Within rVV10, ZrVS3Se in Pm, No. 6 is found to have a volume of 21.2 Å^3/atom. Within r2SCAN+rVV10, Mo3WTe8 in Imm2, No. 44 (-2.4% strain along [100], no Poisson relaxation) (remark: doubtful) is found to have a me* of 0.47 m0. TaNb3AsP3 in Cm, No. 8 (pressurized to 10 GPa) was studied in LDA, where its electronic DOS in a window of about ±0.2 eV centered on the Fermi energy equals 0.137 states/eV per atom. PuCo3 in R-3m, No. 166 ((0001)-plane biaxial strain: +1.5%, cell clamped out of plane) was studied in r2SCAN, where its calculated band-gap energy equals 0.00 eV. Within r2SCAN, HfGe2 in I4/mmm, No. 139 is found to have an electronic DOS in a window of about ±0.2 eV centered on the Fermi energy of 0.687 states/eV per atom, a mean magnitude of the group velocity on the Fermi surface of 5.535 10⁵ m/s and a total energy with respect to the Cmcm structure of 264.9 meV atom⁻¹. Experiment gives unstrained NbTe2 (C2/m) a volume of 26.20 Å³/atom (diffraction). Within SevenNet-l3i5 (machine-learned potential), monoclinic NbTe2 (uniaxial strain ∥ [010]: +1.5%) is found to have a volume of 28.7 Å^3/atom. Within PBEsol, Ga2SbP3 in P3m1, No. 156 (lattice fixed to that of Ga2AlP3) is found to have an average nearest-neighbor distance of 2.328 Å and an average nearest-neighbor distance at the 4-coordinate Sb site of 2.563 Å. HfMoSi2C4 in P3m1, No. 156 was studied in MACE-MPA-0 (machine-learned potential) (remark: doubtful: it relaxed to a cell whose proportions differ from the given one's by over 8%), where its formation energy equals 0.10 eV/atom. KRuO3 in P21/c (-0.5% biaxial strain in the (001) plane) was studied in B1WC, where its maximum local spin moment equals 0.631 Bohr magnetons. C2H2N2S in Pnma (at 8 GPa) was studied in rVV10, where its calculated band-gap energy equals 1.77 eV. Ga2Al4AsSb5 in Pmm2, No. 25 was studied in r2SCAN, where its volume equals 28.2 Å^3/atom. BaBiF6 in R-3m, No. 166 (pressurized to 8 GPa) was studied in r2SCAN, where its volume equals 14.6 Å^3/atom.